Calculated properties

MACE-MPA-0 (machine-learned potential) run on NiPtMo2 (P2/m) (remark: without LO-TO splitting) finished: highest optical phonon frequency at Γ = 164 cm⁻¹
PET-OMat-S (machine-learned potential) run on rutile titanium dioxide, +0.75% equibiaxial strain in (001) (remark: without LO-TO splitting) finished: highest optical phonon frequency at Γ = 756 cm⁻¹; vs lab value: unstrained TiO2 (rutile, P42/mnm): highest zone-centre phonon = 826 cm⁻¹ (B2g, highest Raman-active mode)
PBEsol run on lithium scandate (P4_12_12) (remark: without LO-TO splitting) finished: highest optical phonon frequency at Γ = 693 cm⁻¹
PET-OMat-S (machine-learned potential) run on Au4N3Cl3 (C2) (remark: without LO-TO splitting) finished: highest optical phonon frequency at Γ = 618 cm⁻¹
PBE run on SiGe (P-6m2), (10-10) plane strained biaxially by -1.5%, remaining dimensions unchanged (remark: without LO-TO splitting) finished: highest optical phonon frequency at Γ = 473 cm⁻¹; vs lab value: Si0.5Ge0.5 (diamond-type random alloy, Fd-3m): highest zone-centre phonon = 490 cm⁻¹ (film, 300 K, Raman scattering)
EAM (force field) run on Co3NiZr2 (R-3m) (remark: without LO-TO splitting) finished: highest optical phonon frequency at Γ = 378 cm⁻¹
PBEsol run on calcium hydride (Fm-3m), external pressure of 3 GPa (remark: without LO-TO splitting) finished: highest optical phonon frequency at Γ = 990 cm⁻¹
PET-MAD-S 1.6 (machine-learned potential) run on Cd2SSe (P3m1) (remark: without LO-TO splitting) finished: highest optical phonon frequency at Γ = 260 cm⁻¹
PET-OMAD-S (machine-learned potential) run on SnTa (P6_3/mmc) (remark: without LO-TO splitting) finished: highest optical phonon frequency at Γ = 197 cm⁻¹
PET-MAD-S 1.6 (machine-learned potential) run on Sr2NaSiI (P4mm), [100], [001] shear strain component = +2.25% (remark: without LO-TO splitting) finished: highest optical phonon frequency at Γ = 277 cm⁻¹
r2SCAN run on InGaS2, sheet, -0.5% biaxial strain in its plane (remark: without LO-TO splitting) finished: highest optical phonon frequency at Γ = 338 cm⁻¹
PET-OMAD-S (machine-learned potential) run on BaMg2PAs (P4mm) (remark: without LO-TO splitting) finished: highest optical phonon frequency at Γ = 369 cm⁻¹
EAM (force field) run on B2 nickel monoaluminide, -2.4% [001] uniaxial strain (remark: without LO-TO splitting) finished: highest optical phonon frequency at Γ = 327 cm⁻¹
PET-OMAD-S (machine-learned potential) run on mercury selenide (P3_221) (remark: without LO-TO splitting) finished: highest optical phonon frequency at Γ = 214 cm⁻¹; vs lab value: HgSe (F-43m): highest zone-centre phonon = 133 cm⁻¹ (90 K, Raman scattering)
MACE-MPA-0+D3(BJ) (machine-learned potential) run on Cu2GaTlS4 (I-4) (remark: without LO-TO splitting) finished: highest optical phonon frequency at Γ = 319 cm⁻¹
SevenNet-l3i5 (machine-learned potential) run on HfSiC2 (P3m1) (remark: without LO-TO splitting) finished: highest optical phonon frequency at Γ = 896 cm⁻¹
GFN1-xTB (tight binding) run on w-indium nitride, +3% strain along [0001], no Poisson relaxation (remark: without LO-TO splitting) finished: highest optical phonon frequency at Γ = 419 cm⁻¹; vs lab value: InN (F-43m): highest zone-centre phonon = 457 cm⁻¹ (film, Raman scattering)
LDA run on anatase-type zirconium dioxide (I4_1/amd) (remark: without LO-TO splitting) finished: highest optical phonon frequency at Γ = 637 cm⁻¹; vs lab value: ZrO2 (monoclinic, P21/c): highest zone-centre phonon = 757 cm⁻¹ (highest Raman-active mode, Raman spectroscopy)
SevenNet-l3i5 (machine-learned potential) run on SnHfPb2O6 (P4/mmm) (remark: without LO-TO splitting) finished: highest optical phonon frequency at Γ = 718 cm⁻¹
PET-MAD-S 1.6 (machine-learned potential) run on ZrAsBr, 2D sheet, +2% in-plane biaxial strain (remark: without LO-TO splitting) finished: highest optical phonon frequency at Γ = 247 cm⁻¹
PBE run on Ru2NbTa (P4/mmm), -3.6% equibiaxial strain in (001) (remark: without LO-TO splitting) finished: highest optical phonon frequency at Γ = 194 cm⁻¹
r2SCAN run on Li2GeO3 (Cmc21), +0.5% biaxial strain in the (010) plane (remark: without LO-TO splitting) finished: highest optical phonon frequency at Γ = 807 cm⁻¹
RPBE run on Ru2PtNi (P4/mmm) (remark: without LO-TO splitting) finished: highest optical phonon frequency at Γ = 208 cm⁻¹
PBEsol run on SiGe3 (P-4m2) (remark: without LO-TO splitting) finished: highest optical phonon frequency at Γ = 395 cm⁻¹